| compound | space group | system | experiment | functional | remark | result |
|---|---|---|---|---|---|---|
| Rb₄TeSSe₄ | Cm, No. 8 | biaxially strained by +1.6% in the (100) plane | - | hybrid DFT (HSE06) | - | volume per atom 36.6 Å³/atom |
| C₃H₃IO₂ | Cmce, No. 64 | - | - | rVV10 | doubtful | m_h* (harmonic average over directions) 3.084 mₑ |
| HfAu4 | I4/mmm | - | - | hybrid DFT (HSE06) | - | E_f -0.34 eV/atom |
| AlW₇ | P4/mmm, No. 123 | - | - | DFT (LDA) | - | DOS within ~0.2 eV of E_F 0.587 states/eV per atom |
| GaAl4P2As3 | I-4m2 | - | - | DFT (PBEsol) | doubtful | effective mass of electrons 0.32 mₑ |
| MgCd₃Zn₂S₆ | Cm, No. 8 | - | - | DFT (r2SCAN) | - | m_h* (harmonic average over directions) 0.539 mₑ |
| CdTiO₃ | Pnma, No. 62 | uniaxial strain ε = +1.6% along [001] | unstrained CdTiO3 (Pnma): band gap = 2.8 eV (powder, diffuse reflectance) | M08-SO | - | calculated E_g^dir 6.896 eV; median energy of optical transitions 10.71 eV |
| Ba₂Mg₄Ni₂ZnCd | P4mm, No. 99 | - | - | DFT (r2SCAN) | - | E_f -0.05 eV/atom |
| SeO₂ | Pmc2₁, No. 26 | biaxially strained by +2% in the (010) plane | unstrained SeO2 (P42/mbc): refractive index = 1.76 (at 589 nm) | DSH | - | optical absorption threshold at 10 per micron 6.909 eV; R at 589 nm 9.574 %; refractive index at 589 nm 1.896; extinction coefficient at 589 nm 0.000; refractive index at 193 nm 2.447; extinction coefficient at 193 nm 0.000 |
| V2FePt5 | Cmmm | - | - | MACE-MPA-0 (machine-learned potential) | - | volume per atom 14.6 Å³/atom |
| Mn₃Ge | Pm3̄m, No. 221 | ++− spin pattern | Mn3Ge (D0_22, I4/mmm): saturation moment per atom = 0.23 μB (298 K, composition Mn3.4Ge) | OFR2 | - | net spin moment 0.39 μB per atom |
| Mn3S2Se | P63mc | - | - | revTPSS | - | largest single-site spin moment (m_max) 4.455 μB |
| Fe₃Al | I4/mmm, No. 139 | - | Fe3Al (Fm-3m): saturation moment per atom = 1.3 μB | DFT (r2SCAN) | - | net spin moment 1.74 μB per atom |
| Nb₃CrAl₂B₂ | P3m1, No. 156 | - | - | DFT (PBEsol) | - | DOS within ~0.2 eV of E_F 0.455 states/eV per atom |
| K₃AuSn₄ | Pmmn, No. 59 | under an applied pressure of 2 GPa | - | M06-SX | - | calculated E_g^dir 0.937 eV |
| GeTeS₄ | P2/m, No. 10 | - | - | r²SCAN+D3(BJ) | doubtful: the gap is so narrow that the bands may be crossed or inverted | calculated E_g^dir 0.489 eV |